DFT results

Within optB88-vdW, CsCl-type CdAg (remark: without LO-TO splitting) is found to have a top optical phonon of 118 cm-1. A free-standing 2D crystal of MoSe2 (+2% in-plane uniaxial strain perpendicular to the shortest lattice vector) was studied in Stillinger-Weber (force field) (remark: without LO-TO splitting), where its top optical phonon equals 404 cm-1. Within PET-MAD-S 1.6 (machine-learned potential), MgHgZn3S5 (R3m) (remark: without LO-TO splitting) is found to have a top optical phonon of 394 cm-1. LaYSc2O6 (P4/mmm) was studied in MACE-MPA-0 (machine-learned potential) (remark: without LO-TO splitting), where its top optical phonon equals 796 cm-1. Al2O3 (R3m) (+1.2% uniaxial strain along [0001]) was studied in PBEsol (remark: without LO-TO splitting), where its top optical phonon equals 865 cm-1. In the lab, unstrained Al2O3 (corundum, R-3c) shows a highest zone-centre phonon of 751 cm⁻¹ (ceramic, Raman backscattering). Within MACE-MPA-0 (machine-learned potential), MnGe3Te4 (Cmmm) (remark: without LO-TO splitting) is found to have a top optical phonon of 161 cm-1. MgLu (Pm-3m) (in the unit cell of MgDy) was studied in PBEsol (remark: without LO-TO splitting), where its top optical phonon equals 206 cm-1. A free-standing 2D crystal of LiBr was studied in PBEsol (remark: without LO-TO splitting), where its top optical phonon equals 328 cm-1. Li5ZrP3 (C2/c) was studied in PET-OMat-S (machine-learned potential) (remark: without LO-TO splitting), where its top optical phonon equals 443 cm-1. Within PBEsol, Na3BiO4 (Cmmm) (remark: without LO-TO splitting) is found to have a top optical phonon of 554 cm-1. HfZr3O8 (P-42m) (biaxially strained by +1% in the (001) plane) was studied in PBEsol (remark: without LO-TO splitting), where its top optical phonon equals 692 cm-1. Within MACE-MPA-0 (machine-learned potential), Sn2GeSiS8 (Cmm2) (remark: without LO-TO splitting) is found to have a top optical phonon of 351 cm-1.